At the r2SCAN meta-GGA level, V5Mo2(100) [C2/m] (9.0 Å slab) shows a near-Fermi-level density of states (DOS, window half-width ≈ 0.2 eV) of 0.980 states/eV per atom.
In experiments on bulk ZnV2O6 (C2/m), the smallest direct gap is 2.6 eV (powder, diffuse reflectance). According to HSE06 hybrid DFT, ZnV2O6(110) [Amm2] (5.6 Å slab) has a theoretical Eg (direct) of 3.537 eV.
According to r²SCAN+SOC, a N atom occupying a C lattice site in Ti6GaC [R-3] (1/4 substitution) has a substitution energy E_sub of -2.17 eV.
At the optB88-vdW level, Ta substituting for Nb (site 2 of 2) in HfNb2Mo3N6 [P312] (1 in 6) shows a near-Fermi-level density of states (DOS, window half-width ≈ 0.4 eV) of 0.382 states/eV per atom.
According to r2SCAN meta-GGA, neutral antisite Ga on the Ta sublattice in TaMnGa2 [P4/mmm] (32-site supercell) has a near-Fermi-level density of states (DOS, window half-width ≈ 0.4 eV) of 0.403 states/eV per atom, an electron spin polarization in an energy window around EF of -14.59 % and a maximum atom-resolved spin moment of 3.563 μ_B.
At the r²SCAN+rVV10 level, TlAsTe2(11-20) [R3m] (10.4 Å slab) shows an ionization potential of 4.86 eV.
According to PET-MAD-S 1.6 (machine-learned potential), SnSi4CGe4 [P1] has a longitudinal sound velocity vl (polycrystalline) of 6.098 km/s, a transverse wave speed cT in a polycrystalline solid of 3.630 km/s and a Debye temperature from elastic constants of 443.1 K.
At the DFT (PBEsol) level, a neutral Si interstitial in SrCaZn2Si2 [P-3m1] (24-atom cell) shows a near-Fermi-level density of states (DOS, window half-width ≈ 0.4 eV) of 0.361 states/eV per atom.
At the HSE03 level, the (100) surface of Ga6Sn [P4/nbm] (8.6 Å film) (remark: doubtful) shows a near-Fermi-level density of states (DOS, window half-width ≈ 0.2 eV) of 0.341 states/eV per atom.
At the PBEsol+SOC level, Mo3B2 [P4/mbm] shows a near-Fermi-level density of states (DOS, window half-width ≈ 0.4 eV) of 0.517 states/eV per atom.
At the HSE06 hybrid DFT level, Ga substituting for Be in BaBePH [P3m1] (1 in 9) shows a theoretical largest energy gap near the Fermi level of 1.500 eV and a theoretical highest occupied to lowest unoccupied eigenvalue gap of 0.000 eV.
According to DFT (PBEsol), Fe4PtNi [P2/m] has a net magnetic moment μ of 1.85 Bohr magnetons per atom.
At the r²SCAN+D3(BJ) level, an isolated sheet of ordered GaSe0.5S0.5 [R3m] (2 layers thick) shows an effective mass of electrons of 0.43 m_0.
According to PBEsol+D3, Na3Cu3P2Se8 [P1] (remark: doubtful: it includes the strain energy of another functional's geometry) has a formation energy of -0.36 eV/atom.
At the HSEsol+SOC level, a (001)-oriented film of Au2Cu3 (thickness of about 15 Å, with substitution of the outermost Au by Ag) shows an E_vac − EF of 4.18 eV.
According to DFT (PBEsol), AgCu [R-3m] has a formation energy of 0.12 eV/atom.
At the r2SCAN meta-GGA level, Nb substituting for Sn in Ruddlesden-Popper Ba2SnO4 [I4/mmm] (1 in 5) shows a M_tot per cell of 1 μ_B and a maximum atom-resolved spin moment of 0.534 μ_B.
According to HSE06 hybrid DFT, a (010)-oriented film of NaGaO2 (thickness of about 7 Å, with substitution of the outermost Na by Cu) has a theoretical band gap Eg of 3.22 eV.
At the r²SCAN+SOC level, a Hf atom occupying a Zr lattice site in Zr4FeCo [I422] (1/16 substitution) (remark: doubtful: it includes the strain energy of another functional's geometry) shows a substitution energy E_sub of -0.07 eV.
According to HSE06 hybrid DFT, Sr2PdO4 [Pbam] has a theoretical band gap Eg of 2.27 eV.
According to r²SCAN+SOC, Ge3Si8C [P3m1] has a theoretical highest occupied to lowest unoccupied eigenvalue gap of 0.000 eV.
At the r2SCAN meta-GGA level, neutral C in an interstitial position in Ni2Cu13 [P-1] (30-site supercell) shows a maximum atomic displacement in the host lattice of 0.129 Å.
According to DFT-LDA, Sn substituting for Sb in Y3SbO7 [Cmcm] (1 in 4) has a theoretical largest energy gap near the Fermi level of 3.173 eV and a theoretical highest occupied to lowest unoccupied eigenvalue gap of 0.000 eV.
At the DFT (PBEsol) level, Au8Al3 [R-3c] shows a near-Fermi-level density of states (DOS, window half-width ≈ 0.4 eV) of 0.192 states/eV per atom.
According to DFT (PBEsol), EuGa(001) [C2/m] (10.5 Å slab) has an electron spin polarization in an energy window around EF of 52.92 % and a maximum atom-resolved spin moment of 6.898 μ_B.
At the DFT (PBEsol) level, Ti2RuNiGe2(100) [Pmn2_1] (11.4 Å slab) shows an E_vac − EF of 4.41 eV.
According to r2SCAN meta-GGA, ordered Sc4Sn0.5Ge1.5N [Amm2] has a near-Fermi-level density of states (DOS, window half-width ≈ 0.4 eV) of 0.651 states/eV per atom and an enthalpy of mixing ΔH_mix from the I4/mmm end members Sc4Sn2N and Sc4Ge2N of 12.48 meV atom⁻¹.
According to DFT (PBEsol), CaScBi2(11-20) [R-3m] (12.7 Å slab) has a theoretical band gap Eg of 0.00 eV.
At the HSE06 hybrid DFT level, Hg3SSe2(100) [Cmc2_1] (19.2 Å slab) (remark: doubtful: it includes the strain energy of another functional's geometry) shows a γ_surf of 0.10 J/m2.
At the LAK level, InGaNb2O8 [P2] (remark: doubtful) shows a harmonic average of the effective mass of holes over crystal directions of 2.523 m_0.
At the HSE06 hybrid DFT level, CuIn3(010) [P2_1/m] (11.8 Å slab) (remark: doubtful: it includes the strain energy of another functional's geometry) shows a γ_surf of 0.65 J/m2.
According to MACE-MPA-0 (machine-learned potential), Si5Ge2CSn2 [Cm] has a V/N of 21.2 Å³ per atom.